crystal & symmetry & system & method & remark & result & measured \\
\hline
ScB7P8 & Pmm2 & - & TPSS & - & density of states within about 0.4 eV of the Fermi level 0.140 states/eV per atom & - \\
iron sulfide (FeS) & R-3m & - & DFT (LDA) & - & density of states within about 0.4 eV of the Fermi level 0.619 states/eV per atom; largest spin moment on one atom 2.734 μB & FeS (P-62c): ordered moment = 3.21 μB (for Fe) \\
TaW$_{2}$CuAl$_{7}$ intermetallic & Cm & - & DFT (PBEsol) & doubtful: the average over energy may be far from the value at the Fermi level itself, and can even change the other way & density of states within about 0.4 eV of the Fermi level 0.391 states/eV per atom & - \\
titanium tantalum niobium carbide (Ti$_{3}$TaNb$_{2}$C$_{6}$) & P-6 & constrained to the V$_{3}$TaNb$_{2}$C$_{6}$ lattice & DFT (r2SCAN) & - & density of states within about 0.4 eV of the Fermi level 0.596 states/eV per atom & - \\
molybdenum boride (MoB$_{4}$) & Immm & - & rev-vdW-DF2 & - & density of states within about 0.4 eV of the Fermi level 0.098 states/eV per atom & - \\
VGeSi & P4mm & - & DFT (r2SCAN) & - & density of states within about 0.4 eV of the Fermi level 0.420 states/eV per atom & - \\
Co$_{2}$Al$_{13}$Cd intermetallic & Amm2 & -0.5% (001) biaxial strain & WC & - & density of states within about 0.4 eV of the Fermi level 0.415 states/eV per atom & - \\
indium copper oxide (InCuO) & C2/c & - & PBE+U & - & density of states within about 0.4 eV of the Fermi level 0.160 states/eV per atom & - \\
zirconium nitride (ZrN) & P-6m2 & - & DFT (r2SCAN) & - & density of states within about 0.4 eV of the Fermi level 0.582 states/eV per atom & - \\
NbSnSi4Ge6 & C222 & - & DFT (LDA) & doubtful & density of states within about 0.4 eV of the Fermi level 0.307 states/eV per atom & - \\
W2MoReS8 & P-6m2 & - & PBE+D3(BJ) & - & density of states within about 0.4 eV of the Fermi level 0.256 states/eV per atom; spin polarisation near the Fermi level 12.01 %; largest spin moment on one atom 0.265 μB & - \\
tantalum germanide (Ta$_{5}$Ge$_{3}$) & I4/mcm & +1.2% (001) biaxial strain & DFT (PBEsol) & - & density of states within about 0.4 eV of the Fermi level 0.383 states/eV per atom; energy relative to the unstrained cell 5.620 meV/atom; mean in-plane stress, positive in tension 4.437 GPa & - \\
Ba10InAl10Bi & Pmm2 & +1.6% biaxial strain in the (001) plane & DFT (r2SCAN) & - & density of states within about 0.4 eV of the Fermi level 0.453 states/eV per atom; energy relative to the unstrained cell 3.574 meV/atom; mean in-plane stress, positive in tension 1.040 GPa & - \\
BiGa4AlN6 & P3m1 & - & PW91 & doubtful & density of states within about 0.4 eV of the Fermi level 0.198 states/eV per atom & - \\
niobium molybdenum sulfide (NbMo$_{3}$S$_{8}$) & Pmm2 & +4.5% strain along [001], no Poisson relaxation & PBE+D3(BJ) & - & density of states within about 0.4 eV of the Fermi level 0.234 states/eV per atom; energy relative to the unstrained cell 21.45 meV/atom; uniaxial stress, positive in tension 8.658 GPa & - \\
Pd5In3 & Pbam & +1% biaxial strain in the (010) plane & revTPSS & - & density of states within about 0.4 eV of the Fermi level 0.351 states/eV per atom & - \\
molybdenum rhenium telluride (MoReTe$_{4}$) & C2/m & +2.4% strain along [010], no Poisson relaxation & rev-vdW-DF2 & - & density of states within about 0.4 eV of the Fermi level 0.426 states/eV per atom; uniaxial stress, positive in tension 2.368 GPa & - \\
CuGaCr4S8 & F-43m & - & DFT (LDA) & doubtful & density of states within about 0.4 eV of the Fermi level 0.203 states/eV per atom; spin polarisation near the Fermi level 31.95 % & - \\
Sn$_{2}$Ta$_{4}$C$_{3}$Ge$_{3}$ & P3m1 & - & DFT (PBEsol) & - & density of states within about 0.4 eV of the Fermi level 0.579 states/eV per atom & - \\
hafnium tungsten nitride (HfWN$_{2}$) & P-6 & - & DFT (r2SCAN) & - & density of states within about 0.4 eV of the Fermi level 0.150 states/eV per atom & - \\
FeCoSi4 & Fd-3m & - & WC & - & density of states within about 0.4 eV of the Fermi level 0.571 states/eV per atom & - \\
tantalum germanide (TaGe) & Cmmm & - & DFT (PBEsol) & - & density of states within about 0.4 eV of the Fermi level 0.836 states/eV per atom & - \\
hafnium titanium vanadium sulfide (Hf$_{2}$TiVS$_{8}$) & Pm & - & DFT (PBE) & - & density of states within about 0.4 eV of the Fermi level 0.293 states/eV per atom; spin polarisation near the Fermi level 78.16 %; largest spin moment on one atom 1.012 μB & - \\
Co2Si & Pnma & - & DFT (LDA) & - & density of states within about 0.4 eV of the Fermi level 1.000 states/eV per atom; largest spin moment on one atom 0.000 μB & - \\
NbWAl10 & R-3 & -2% uniaxial strain along [0001] & DFT (r2SCAN) & - & density of states within about 0.4 eV of the Fermi level 0.186 states/eV per atom; energy relative to the unstrained cell 5.430 meV/atom; uniaxial stress, positive in tension -5.658 GPa & - \\
Co$_{3}$Ni$_{2}$Cu$_{3}$Al$_{8}$ intermetallic & Pmm2 & under 5 GPa pressure & DFT (LDA) & - & density of states within about 0.4 eV of the Fermi level 0.397 states/eV per atom; spin polarisation near the Fermi level 1.85 % & - \\
zirconium titanium hafnium silicide (Zr$_{2}$Ti$_{2}$Hf$_{3}$Si$_{5}$) & C2 & - & DFT (PBEsol) & - & density of states within about 0.4 eV of the Fermi level 0.702 states/eV per atom & - \\
CuFeSe2 & P-42m & - & DFT (PBE) & - & density of states within about 0.4 eV of the Fermi level 0.315 states/eV per atom; largest spin moment on one atom 3.089 μB & - \\
HfZrMn$_{4}$ intermetallic & P6$_{3}$mc & ferromagnetically ordered & DFT (PBE) & - & density of states within about 0.4 eV of the Fermi level 1.215 states/eV per atom; spin polarisation near the Fermi level 18.23 %; largest spin moment on one atom 1.272 μB & - \\
PtSSe & P3m1 & - & optB88-vdW & - & density of states within about 0.4 eV of the Fermi level 0.204 states/eV per atom & - \\
antiperovskite Fe3GaN & Pm-3m & spins alternating (111) planes & revPBE & doubtful: the average over energy may be far from the value at the Fermi level itself, and can even change the other way & density of states within about 0.4 eV of the Fermi level 0.973 states/eV per atom & - \\
ZrNb3C2N2 & P3m1 & - & DFT (r2SCAN) & - & density of states within about 0.4 eV of the Fermi level 0.349 states/eV per atom & - \\